DFT results

wolframite-type MgMoO$_4$, (001) slab, 7.3 Å thick film
functional: HSE
calculated smallest direct gap: 4.147 eV
measured: MgMoO4 (C2/m): optical gap = 4.97 eV (the energy at which the edge's Urbach tails converge, from 100 to 500 K, by optical absorption, on a single crystal)

Cs1 Rb1 Se4 Y2 (No. 187), (11-20) slab, 8.4 Å thick film
functional: N12-SX
calculated smallest direct gap: 3.141 eV

YS2 (C2/m), (010) surface, 8.5 Å film
functional: HISS+SOC
calculated smallest direct gap: 3.345 eV

Bi1 H1 Sr1 Zn1 (No. 156), (11-20) slab, 11.2 Å thick film
functional: HSE12
calculated smallest direct gap: 1.938 eV

Pt2SSe3 (Pm), sheet, 1 layer
functional: vdW-DF2
calculated smallest direct gap: 1.400 eV

ScZrTaO6 (P42nm), (100) surface, 9.6 Å film
functional: HSE
calculated smallest direct gap: 5.215 eV

Ba1 O6 Sc2 Sr2 (No. 139)
functional: HSEsol
calculated smallest direct gap: 3.283 eV
hole mass (harmonic mean over directions): 1.263 m_e

Al1 In4 P2 Sb3 (No. 8)
functional: EV93
calculated smallest direct gap: 0.351 eV